Simulation summary

Compound & Symmetry & Functional & Cell volume per atom [Å^3/atom] & experiment \\
\hline
orthorhombic Al1 Cd1 Sb1 Se1 & Pmn2$_{1}$, #31 & r²SCAN & 28.9 & - \\
tetragonal Ga1 In1 Mg1 O4 & P4$_{1}$22, #91 & HSE & 11.2 & - \\
Sc2O2S & P63/mmc & r2SCAN+rVV10 & 13.4 & volume 13.43 Å³/atom (diffraction) \\
orthorhombic Ir1 Sm3 & Pnma, #62 & r²SCAN & 28.5 & - \\
orthorhombic Ba5 Bi3 O11 & Amm2, #38 & r²SCAN & 18.5 & - \\
CuBe & Pm-3m & r2SCAN+rVV10 & 9.5 & volume 9.82 Å³/atom (diffraction) \\
orthorhombic Ba2 Ge3 Zn5 & Ibam, #72 & r2SCAN+rVV10 & 21.2 & - \\
Ba2Ir2O7 & Imm2 & r²SCAN & 13.8 & - \\
tetragonal Ag8 Cu8 Os1 Se32 Sn7 Zn8 & I$\bar{4}$, #82 & r2SCAN+rVV10 & 24.0 & - \\
tetragonal Au1 Cs4 K2 & I4/mmm, #139 & r²SCAN & 93.7 & - \\
hexagonal Al9 Ba1 Fe2 & P6/mmm, #191 & r²SCAN & 18.0 & - \\
tetragonal As4 Cd1 Mg1 Si2 & I$\bar{4}$, #82 & r²SCAN & 23.6 & - \\
monoclinic O4 Pd1 S1 & C2/c, #15 & r²SCAN & 14.2 & - \\
monoclinic Mg1 O10 P2 Ti2 & P2$_{1}$/c, #14 & r²SCAN & 11.6 & - \\
tetragonal As1 Cu1 In2 Te2 & I$\bar{4}$m2, #119 & HSE06+D3 & 28.4 & - \\
Zn3In2Te6 & R3 & r2SCAN+rVV10 & 31.6 & - \\